EAM (force field) gives CoFePt2(010) in No. 8 (film thickness 4.0 Å) a surface energy of 2.85 J/m^2. SevenNet-0 (machine-learned potential) predicts that a La-for-Sc substitution (14-fold site) in Sc3Se in No. 62 (substituted fraction x = 1/24) has a substitution energy of 0.52 eV. r2SCAN meta-GGA gives a neutral Sc interstitial in InNiSc2 in No. 123 (cell size N_atoms = 32) a density of states N(E) averaged over approximately EF ± 0.4 eV of 0.610 states/eV per atom. optB86b-vdW predicts that Hf2Zr4GaSb2 in Amm2 (remark: doubtful: it includes the strain energy of another functional's geometry) has a formation energy from the elements of -0.63 eV atom⁻¹. r2SCAN meta-GGA gives F6KRb2Rh(110) in No. 225 (film thickness 9.4 Å) a surface energy of 0.41 J/m^2. HSE06 hybrid DFT gives N5Ti4(100) in No. 87 (film thickness 9.9 Å) (remark: doubtful) a workfunction of 3.18 eV. DFT (PBEsol) predicts that a Co-for-Ir substitution in D019 Ir3Mo (substituted fraction x = 1/18) has a density of states N(E) averaged over approximately EF ± 0.4 eV of 0.649 states/eV per atom. r2SCAN meta-GGA predicts that a (110)-cut slab of Ca2In3Pd2 (thickness ≈ 8 Å, indices referred to the ordered cell, Li substituted for the outermost Ca) has a workfunction of 4.03 eV. r2SCAN+D3(BJ)-ATM gives a Ti-for-Bi substitution in Bi2O6Sr in No. 162 (substituted fraction x = 1/6) a substitution energy of -4.89 eV. HSE06 hybrid DFT predicts that a neutral Te monovacancy (4-fold site) in Sc3Te4 in No. 55 (cell size N_atoms = 28) has a density of states N(E) averaged over approximately EF ± 0.4 eV of 0.343 states/eV per atom. DFT-LDA gives ordered CaZnSi0.5Ge0.5(11-20) in No. 187 (film thickness 4.2 Å) an E_vac − E_CBM of 3.45 eV. HSE06 hybrid DFT gives Heusler Au2HoIn a theoretical energy band gap of 0.00 eV. r2SCAN+rVV10 predicts that AcCsS2(11-20) in No. 160 (film thickness 4.4 Å) has an ionization potential (IP) of 4.61 eV. HSE06+D3(BJ) predicts that Sb substituting for Se (site 1 of 5) in HfSSe in P1 (1 in 10) has a theoretical largest eigenvalue gap in the neighborhood of the Fermi level of 0.274 eV and a theoretical HOMO-LUMO energy gap ΔEHL of 0.000 eV. When La3Ni4Ga2 (C2/m) is measured, the volume is 19.89 Å³/atom (diffraction). PET-OMat-S (machine-learned potential) predicts that La3Ni4Ga2 in C2/m has an atomic volume of 19.8 Å³ per atom. BEEF-vdW predicts that a neutral O interstitial in CrO12TeW2 in No. 1 (cell size N_atoms = 32) (remark: doubtful) has a theoretical largest eigenvalue gap in the neighborhood of the Fermi level of 0.454 eV.